Simulation summary

Laves phase Bi₂Cs / r²SCANh / lattice constant a: 9.774 Å; vs lab value: a = 9.746 Å (C15)
BWO in Pca2₁, no. 29 / vdW-DF3-opt2 / lattice constant a: 5.462 Å / lattice constant b: 16.538 Å / lattice constant c: 5.454 Å; vs lab value: a = 5.441, b = 16.44, c = 5.47 Å (298 K, powder XRD, on the paper's own axes)